Q: What does AM05 give for ordered Ta0.5Nb0.5C (No. 174) (at 10 GPa)?
A: The theoretical band gap is 0.0 eV.

Q: What does DFT (PBEsol) give for delta-NbN?
A: The elastic constant C44 is 85.05 GPa, the polycrystalline Poisson's ratio ν (Hill average) is 0.311, the vL (polycrystal) is 7.924 km s⁻¹, the shear sound speed (polycrystalline) is 4.151 km s⁻¹ and the Debye temperature (elastic) is 631.6 K.
Measurements on it find a C44 of 117 GPa (295 K, neutron scattering), a Poisson's ratio of 0.26 (sound velocity) and a Debye temperature of 363 K (calorimetric, heat capacity). Measurements on NbN (hexagonal epsilon-NbN, P63/mmc) find a longitudinal speed of sound of 8.77 km/s (ceramic, 300 K, ultrasonic interferometry) and a transverse speed of sound of 4.91 km/s (ceramic, 300 K, ultrasonic interferometry).

Q: What does DFT (PBEsol) give for cubic ZrO2 (Fm-3m)?
A: The hole eff. mass (directional harmonic avg.) is 0.701 m0.

Q: What does revPBE give for Co3Fe (No. 123)?
A: The theoretical band gap is 0.0 eV.

Q: What does DFT (PBE) give for YbS (No. 225) (on the lattice of YbSe) (remark: doubtful; without LO-TO splitting)?
A: The highest Γ-point phonon frequency is 132 cm^-1.
As measured, unstrained YbS (Fm-3m) has a zone-centre TO phonon of 203 cm⁻¹ (77 K, IR).

Q: What does PET-MAD-S 1.6 (machine-learned potential) give for CsGeFI2 (No. 123)?
A: The mean atomic volume is 33 Å3/atom.

Task: estimate the DFT (PBEsol) result for an isolated sheet of SnZrS4 (+1% biaxial strain in its plane).
Answer: E_vac − E_VBM 6.6 eV

Q: What does DFT (PBE) give for lonsdaleite (C) (P63/mmc) (remark: without LO-TO splitting)?
A: The highest Γ-point phonon frequency is 1296 cm^-1.
Measurements on C (diamond, Fd-3m) find a highest zone-centre phonon of 1331 cm⁻¹ (Raman).